First-principles data

rev-vdW-DF2 predicts that a sheet of palladium niobium sulfide (PdNb2S6) (C2/m) (1-layer) has a WF of 5.8 eV. GGA-PBEsol gives the (110) surface of iron cobalt nickel boride (FeCo2NiB2) (Fmm2) (7.2 Å thick layer) a WF of 4.7 eV. GGA-PBEsol predicts that the (100) surface of HfZrC (Pmn21) (8.3 Å film) (remark: doubtful: it includes the strain energy of another functional's geometry) has a surface energy γ of 2.7 J/m². GGA-PBEsol predicts that Va_{Si}⁰ (4-fold site) in C1 Ge1 Si2 (P3m1) (pure-element reservoirs, 36-atom supercell) has a formation enthalpy of -1.6 eV. GGA-PBEsol predicts that Va_{S}⁰ (site 1 of 6) in magnesium zinc sulfide (MgZn2S3) (P3m1) (36-atom simulation cell) has an avg. 1NN radial relaxation around the defect (+ outward, − inward) of -0.213 angstrom and a greatest distance moved by any host atom of 0.486 angstrom. GGA-PBE predicts that scandium aluminum gallium nitride (Sc3AlGa2N6) (C2/m) (remark: doubtful: it includes the strain energy of another functional's geometry) has a ΔEf of -1.0 eV per atom. GGA-PBE gives a sheet of Pt4Se7Te a calculated energy separation between the highest filled and lowest empty states of 0.151 eV. revTPSS predicts that the (11-20) surface of Cd2SeTe (R3m) (8.9 Å film) (remark: doubtful: it includes the strain energy of another functional's geometry) has a surface energy γ of 0.2 J/m². PBE+D3(BJ) gives Va_{As}⁰ (site 4 of 6) in As6 B5 Ga1 (Cm) (36-atom simulation cell) a calculated energy separation between the highest filled and lowest empty states of 0.000 eV. PBE+D4 predicts that C_{N} in w-aluminum nitride (1 out of 18) has a largest atomic spin magnetic moment of 0.280 μB. DFT-LDA predicts that Fe6 Ge3 Si3 Zr1 (P3m1) (remark: not the ground state) has a calculated band-gap energy of 0.0 eV. GGA-PBEsol gives a rock-salt cesium chloride(001) slab (Fm-3m) (13.8 Å thick layer) a surface energy γ of 0.1 J/m². DFT-LDA gives a sheet of 3R-NbS2 (R3m) (2 layers) a N(E) within ~0.2 eV of EF of 0.837 states/eV per atom. HSE06@PBE predicts that the (010) surface of HfZrO4 (P21/m) (3.6 Å film) has a VBM depth below vacuum of 7.4 eV. Experimentally, Li2MgMn3O8 (P4332) has a net moment of 0.643 μB/atom (roughly, at 1.8 K, by magnetisation measurements, on a polycrystal). HSE03 predicts that lithium magnesium manganese oxide (Li2MgMn3O8) (R-3m) has a magnetization M of 0.6 μB/atom. GGA-PBEsol gives Cl_{O} (next to 1 Al and 2 Ga) in gallium aluminum oxide (GaAlO3) (Cm) (1 out of 18) (remark: doubtful: it includes the strain energy of another functional's geometry) a ΔE_sub of 5.3 eV.